Crystal  Space group  System  measured  Functional  Remark  Result
chromium disilicide (CrSi2)  I4/mmm  (110) surface plane, 4.3 Å thick film  -  PBEsol  doubtful  D(E) averaged from about 0.2 eV below to about 0.2 eV above E_F 0.940 states/eV per atom
ordered Rb0.5Na0.5H  P4/mmm  -  -  PBEsol  -  max. Γ phonon freq. (computed cell) 795.6 cm^-1
MoTiNa2O6  R3  -  -  PBEsol  -  density 4.220 g/cm3; mean nearest-neighbour (NN) spacing 1.944 Å; cell length a 5.394 Å; lattice constant c 13.39 Å; mean bond length at the Na site for 6-fold coordination 2.468 Å
Sn2CuAu  P-6m2  (11-20) surface plane, 4.2 Å thick film  -  PBEsol  doubtful  D(E) averaged from about 0.2 eV below to about 0.2 eV above E_F 0.413 states/eV per atom
ordered Ge0.5Si0.5O2  Cmmm  substitutional In on the Si site, 1 of 4 replaced  -  LDA  doubtful: it includes the strain energy of another functional's geometry  energy of substitution 6.48 eV
InScGe2O7  C2  -  -  LDA  -  average electron effective mass 0.39 m_e
SnCaSr  Pnma  (010) surface plane, 10.3 Å thick film  -  MACE-MPA-0 (machine-learned potential)  -  γ_surf 0.60 J m⁻²
chalcopyrite silver indium diselenide  -  (110) surface plane, 13.1 Å thick film  bulk AgInSe2 (I-42d): band gap 1.19 eV (optical transmission edge)  HSEsol  -  calculated band gap 1.61 eV
ZnLi2Ge  F-43m  -  -  PBE  doubtful: it includes the strain energy of another functional's geometry  formation energy per atom -0.33 eV per atom
H4SnN2F2  C2/m  sheet, 1 layer  -  r2SCAN+D3(BJ)  -  average electron effective mass 0.48 m_e
stannite copper cadmium tin selenide  -  neutral Cd antisite on the Sn site, 32-atom supercell, elemental reference states  -  PBEsol  -  formation enthalpy 0.42 eV
WMoPb4O10  Cm  -  -  PBE  -  calculated band gap 3.04 eV
R-phase BFO  -  substitutional Pb on the Bi site, 1 of 6 replaced  -  AM05  doubtful: it includes the strain energy of another functional's geometry  energy of substitution 0.44 eV
SnGeS3Se  C2/m  -  -  PET-OMAD-S (machine-learned potential)  -  formation energy per atom -0.32 eV per atom
Ta2O5  Cmmm  (010) surface, 19.7 Å film  -  LAK  doubtful: it includes the strain energy of another functional's geometry  γ_surf 0.76 J m⁻²
SrCu2Sb2  P4/nmm  (110) surface, 9.0 Å film  -  PBEsol  -  γ_surf 0.71 J m⁻²
InSc2N3  P-3m1  neutral vacant In site, 48-atom supercell, elemental reference states  -  PBEsol  doubtful  formation enthalpy 4.85 eV
AlIn5N6  P3m1  substitutional Si on the N site (site 1 of 6), 1 of 18 replaced  -  SevenNet-l3i5 (machine-learned potential)  -  energy of substitution 2.85 eV
magnesium tin nitride (MgSnN2)  P-6m2  substitutional C on the N site (next to 3 Mg and 2 Sn), 1 of 16 replaced  -  PET-OMat-S (machine-learned potential)  -  energy of substitution 3.62 eV
full-Heusler NbFe2Al  Fm-3m  (110) surface, 6.3 Å film  -  MACE-MPA-0+D3(BJ) (machine-learned potential)  -  γ_surf 2.70 J m⁻²
cubic sodium thiophosphate  -  (001) surface plane, 17.3 Å thick film  -  PBEsol  -  mean nearest-neighbour (NN) spacing 2.347 Å; extent of the slab's atomic coordinates along the surface normal 16.36 Å; separation of the closest pair of atoms 2.050 Å
beta-GaSe  P63/mmc  sheet, 4 layers  -  MACE-MPA-0+D3(BJ) (machine-learned potential)  -  cleavage energy E_cl 0.34 J m⁻²
Al4ScYN6  Cm  neutral Li at an interstitial site, 36-atom supercell, elemental reference states  -  SevenNet-0 (machine-learned potential)  -  formation enthalpy 1.31 eV
Ta2VC3  Immm  (001) surface, 9.2 Å film  -  r2SCAN  -  work function 3.83 eV
Al2NiNb  I-4m2  (100) surface plane, 7.5 Å thick film  -  r2SCAN  -  work function 4.03 eV
Bi2Sb2S3Te3  C2/m  sheet, 1L  -  PBE+D3(BJ)  -  formation energy per atom -0.19 eV per atom
B1 calcium selenide  -  substitutional Pb on the Ca site, 1 of 16 replaced  -  r2SCAN  -  cell length a 5.963 Å; mean distance between the dopant and its 6 nearest neighbours 3.039 Å; volume change per atom 0.994 %
ordered Al0.5In0.5  P4/mmm  -  -  PBE  -  ρ × λ parallel to the c axis 5.233 10⁻¹⁶ Ω m²
SnHf2GeO8  Immm  -  -  PBEsol  -  reciprocal of the direction-averaged inverse hole effective mass 1.648 m_e
GeBi2Sb2Te7  P3m1  substitutional Pb on the Sb site (site 2 of 2), x_Pb = 16.7%  -  rev-vdW-DF2  doubtful  lattice constant c 23.83 Å
ordered In0.5Ga0.5P  P3m1  neutral vacant Ga site (site 2 of 3), calculated in a cell of 36 atoms  -  PBE+D3  doubtful: the moment doesn't fit the electron count, so bands are partly filled on this k-mesh  net μ_spin per cell 1.222 Bohr magnetons; largest atomic spin magnetic moment 0.155 Bohr magnetons
SnReS4  P-6m2  -  -  optB88-vdW  -  D(E) averaged from about 0.4 eV below to about 0.4 eV above E_F 0.345 states/eV per atom